| Compound | Space group | System | Method | Remark | Result | experimental value |
|---|---|---|---|---|---|---|
| Ba2MnO3 | P-3m1 | at 16 GPa | rigid-ion Morse (force field) | - | average volume per atom 14.5 A^3/atom | Ba2MnO3 (Cc) at ambient pressure: volume 17.88 Å³/atom (diffraction) |
| La$_2$PbRu$_2$Si | P4mm, #99 | - | PET-OMat-S (machine-learned potential) | - | shear modulus (VRH average) 24.26 GPa; isotropic Young's modulus in the Voigt–Reuss–Hill (VRH) scheme 63.43 GPa; elastic stiffness constant C$_{11}$ 129.9 GPa; elastic stiffness constant C$_{12}$ 57.01 GPa; elastic stiffness constant C$_{13}$ 25.65 GPa; elastic stiffness constant C$_{33}$ 63.31 GPa | - |
| Ag$_4$Co$_3$Cu$_5$ | P3m1, #156 | - | DFT (r2SCAN) | - | average volume per atom 13.4 A^3/atom | - |
| AlLa$_2$O$_6$Y | R-3, #148 | - | MS2 | doubtful: it includes the strain energy of another functional's geometry | formation energy per atom -3.54 eV/atom | - |
| ordered HgSnAs$_{0.5}$Sb$_{1.5}$ | Fmm2, #42 | - | DFT-PBEsol | - | average volume per atom 32.8 A^3/atom | - |
| CdFeLa$_2$O$_6$ | R-3, #148 | - | hybrid DFT (HSE06) | doubtful: the run may have ended in a false, metastable or unconverged electronic or spin state | maximum local spin moment 2.152 μ_B | - |
| Co$_3$FeSc$_2$ | R-3m, #166 | -0.8% biaxial strain in the (0001) plane | MACE-MPA-0 (machine-learned potential) | - | average volume per atom 13.8 A^3/atom | - |
| TlSe-type In$_{0.5}$Ga$_{0.5}$Se | - | +2.4% uniaxial strain along [110], other dimensions held | hybrid DFT (HSE06) | - | calculated band-gap energy 0.33 eV | - |